Computed values

VAlCSi (R3m) by PET-OMat-S (machine-learned potential) (remark: without LO-TO splitting) => ω_max(Γ) 657 cm^-1
NbMo2 (P-3m1) by r²SCAN => lowest zone-center optical phonon frequency (negative if imaginary) 203.7 cm^-1
PbSnSbBi (R3m) by r2SCAN+rVV10 => near-Fermi-level density of states (DOS, window half-width ≈ 0.2 eV) 0.495 states/eV per atom, average band velocity magnitude at E_F 6.806 10⁵ m/s
Cr3Fe3Ga2 (Amm2), in the unit cell of Cr3Fe3Sn2 by GGA-PBEsol => average nearest-neighbor distance 2.465 Å, mean distance d_avg of the 12 nearest atoms from the Ga site 2.721 Å
WReS4 (P2_1/m) by rev-vdW-DF2 => volume 18.3 Å³/atom
PdNi3Ge4 (Pm), [100] axis strained uniaxially by -2% by GGA-PBEsol => distance from Ge to its farthest first-shell neighbor 2.807 Å, average transverse strain 0.773 %
GeHf2O6 (C222) by MACE-MPA-0 (machine-learned potential) => volume 22.2 Å³/atom
L10 AuPd (P4/mmm) by EAM (force field) => B_0 177 GPa
BaAl4 (I4/mmm), ε_biax = +3% in the (001) plane by DFT-LDA => (001) out-of-plane strain -2.337 %
TaHfC2 (C2/m) by PET-MAD-S 1.6 (machine-learned potential) => VRH shear modulus G 156.4 GPa, E_VRH 384.7 GPa, VRH Poisson's ratio 0.230, v_L (polycrystal) 5.729 km s⁻¹, S-wave velocity of the polycrystalline material 3.394 km s⁻¹, θ_D^el 492.7 K [experiment: TaHfC2 (alloy, Fm-3m): Young's modulus 523.8 GPa]
GeSb2Se2Te2, sheet by GGA-PBE => calculated bandgap 0.61 eV
Zr2SSe3, 2D sheet by DFT-LDA => ionization energy 6.57 eV